ordered GaP0.5As0.25Sb0.25 (No. 8), (010) face, film 4.0 angstroms in thickness | HSE06@PBE | electron affinity 3.43 eV
Cu4NH (P-42m), neutral H vacancy, under +1.2% of biaxial strain in the (001) plane, 24-atom cell, from the pure elements | vdW-DF2 (remark: doubtful: it relaxed to a cell whose proportions differ from the given one's by over 8%) | defect formation energy 0.08 eV
ReCs2Cl6 (No. 225), Re-site Ga (GaRe), 1 in every 4 substituted | DFT-PBEsol | substitution energy -1.37 eV
In3PAs2 (No. 44) | PET-OMAD-S (machine-learned potential) | volume 27.3 Å³/atom
C54 TiGe2 (No. 70), (010) face, film 6.5 angstroms in thickness | DFT-r2SCAN (remark: doubtful: it includes the strain energy of another functional's geometry) | surface energy 1.24 J/m2
zinc-blende ZnS | revPBE | volume 20.7 Å³/atom; vs measured: volume 20.51 Å³/atom (diffraction)
rutile VO2, (100) face, film 6.8 angstroms in thickness | DFT-PBE | density of states within about 0.2 eV of the Fermi level 0.845 states/eV per atom
ordered Mg0.5Zn0.5O (No. 115), neutral missing O atom (VO), 32 atoms per supercell | DFT-PBE | mean outward shift of the defect site's first shell of neighbours -0.090 Å | largest shift of a host atom 0.242 Å
GaSc2N3 (No. 164), (10-10) face, film 5.5 angstroms in thickness | DFT-PBE | ionization energy 5.32 eV
YGa4InN6 (No. 156), N-site As (AsN) (site 3 of 6), 1 in every 18 substituted | DFT-PBEsol | lattice constant a 3.374 Å | lattice constant c 16.48 Å | mean distance from the doped site to its 4 nearest neighbours 2.416 Å | change in volume per atom 3.818 %
ordered In0.5Al0.5N (No. 31), neutral missing In atom (VIn), 32 atoms per supercell | DFT-PBE (remark: doubtful: the moment doesn't fit the electron count, so bands are partly filled on this k-mesh) | net spin moment of the cell 2.25 μB | largest spin moment on one atom 0.465 μB
ordered Na0.75Li0.25NbN2 (No. 166) | MACE-MPA-0 (machine-learned potential) | bulk modulus 131 GPa
NbAlO4 (No. 30), neutral O interstitial (O_i), 48 atoms per supercell | DFT-PBEsol | largest shift of a host atom 0.405 Å
AgCoAs4 (No. 166) | MACE-MPA-0 (machine-learned potential) (remark: without LO-TO splitting) | top optical phonon 177 cm-1
ordered W0.5Mo0.5SSe (No. 6) | r2SCAN+D3(BJ) | hole mass (harmonic mean over directions) 0.819 m_e
HfTaC2 (P4/mmm), P substituting for C (next to 2 Hf and 4 Ta), 1 in 16 | DFT-r2SCAN | lattice constant a 3.249 Å | lattice constant c 4.568 Å | mean distance from the doped site to its 6 nearest neighbours 2.446 Å | change in volume per atom 2.941 %
Sb2Se3 (Pnma), sheet, 1 layer | HSEsol | electron affinity 4.30 eV; vs measured: Sb2Se3 (Pnma): electron affinity 4.15 eV
ordered SrHf0.5Zr0.5O3 (No. 87) | DFT-PBEsol (remark: doubtful) | hole mass (harmonic mean over directions) 2.304 m_e
chalcopyrite AlCuSe2, (110) face, film 3.9 angstroms in thickness | DFT-PBEsol | ionization energy 5.86 eV
ordered RuP0.5As0.5 (No. 31) | DFT-PBEsol | energy of formation -0.44 eV/atom
1T-PtSe2 (P-3m1) | DFT (LDA) (remark: doubtful: it includes the strain energy of another functional's geometry) | energy of formation -0.41 eV/atom
HgSe (P3221), (10-10) surface, 12.4 Å film | HSE06@PBE | electron affinity 4.26 eV
TaS2, neutral antisite S on the Ta sublattice (STa) in a sheet, supercell of 36 atoms, under sulfur-rich conditions | DFT-PBEsol | defect formation energy 0.94 eV
monoclinic HfO2, (001) face, film 5.2 angstroms in thickness | DFT-PBEsol | ionization energy 7.16 eV
Sn2ReMoS8 (No. 156) | DFT (LDA) | density of states within about 0.4 eV of the Fermi level 0.249 states/eV per atom
AlSi2 (No. 166) | DFT-PBEsol (remark: doubtful) | density of states within about 0.4 eV of the Fermi level 0.329 states/eV per atom
ordered MoS0.25Se1.75 (No. 156) | DFT (LDA) | calculated widest gap near the Fermi level 0.587 eV | calculated gap between filled and empty levels 0.587 eV
VHfO4 (No. 31), vanadium-site W (W_V), 1 in every 4 substituted | DFT-PBE | substitution energy 0.59 eV
GaInAlAs3 (No. 9) | GFN1-xTB (tight binding) | volume 23.5 Å³/atom
Ru2Mg3 (No. 213), (001) face, film 3.4 angstroms in thickness | DFT-PBEsol | mean distance to the nearest neighbour 2.603 Å | distance between the film's outermost nuclei 2.790 Å | shortest distance between two atoms 2.327 Å
ordered Na0.5Li0.5NbO3 (No. 146), neutral missing Na atom (VNa), 40 atoms per supercell | DFT-PBE (remark: doubtful: the moment doesn't fit the electron count, so bands are partly filled on this k-mesh) | calculated widest gap near the Fermi level 3.096 eV | calculated gap between filled and empty levels 0.000 eV
In2GaAl2Sb5 (Imm2), Sn substituting for Sb (next to 2 Al and 2 Ga), 20% Sn | SCAN | calculated gap between filled and empty levels 0.000 eV